When Be1 F5 Na3 (#129) is calculated with DFT (r2SCAN), the average volume per atom is 12.2 Å³ per atom. When 2H-BaNiO3 is calculated with r2SCAN+U+rVV10, the average volume per atom is 13.0 Å³ per atom. Experimentally, BaNiO3 (P63/mmc) has a volume of 13.20 Å³/atom (diffraction). When marcasite-type FeP2 (Pnnm) is calculated with r2SCAN+rVV10, the average volume per atom is 12.5 Å³ per atom. When LiPt3BeZn (P4mm) is calculated with DFT (r2SCAN), the average volume per atom is 12.6 Å³ per atom. When Ba1 F6 Ni1 (#166) is calculated with r2SCAN+U, the average volume per atom is 13.5 Å³ per atom. We ran DFT (r2SCAN) on Ge1 Pb1 Pt5 (#107) and found that its average volume per atom is 17.1 Å³ per atom. We ran DFT (r2SCAN) on Ba1 La1 Pt2 (#11) and found that its average volume per atom is 27.5 Å³ per atom. We ran DFT (r2SCAN) on orthorhombic NiSi (#62) and found that its average volume per atom is 11.9 Å³ per atom. In the lab, it shows a volume of 12.10 Å³/atom (diffraction). When Cs1 K3 Se2 (#224) is calculated with r2SCAN+rVV10, the average volume per atom is 40.6 Å³ per atom. When In2 S1 Se2 (#160) is calculated with optB86b-vdW, the average volume per atom is 26.3 Å³ per atom. We ran r2SCAN+rVV10 on Ca1 Cl8 Hg6 (#148) and found that its average volume per atom is 32.6 Å³ per atom. When Mo1 Rh1 Ti2 (#225) is calculated with DFT (r2SCAN), the average volume per atom is 15.0 Å³ per atom. We ran r2SCAN+rVV10 on ZrOF2·3H2O (#63) and found that its average volume per atom is 9.2 Å³ per atom. We ran DFT (r2SCAN) on Al2 Ba1 S4 (#70) and found that its average volume per atom is 25.5 Å³ per atom. When Au3 Li1 (#221) is calculated with DFT-PBEsol, the average volume per atom is 15.8 Å³ per atom. Experiment gives it a volume of 15.68 Å³/atom (diffraction). We ran r2SCAN+rVV10 on CsCl-type ThSe and found that its average volume per atom is 24.3 Å³ per atom. In experiments on ThSe (Fm-3m), the volume is 25.19 Å³/atom (diffraction).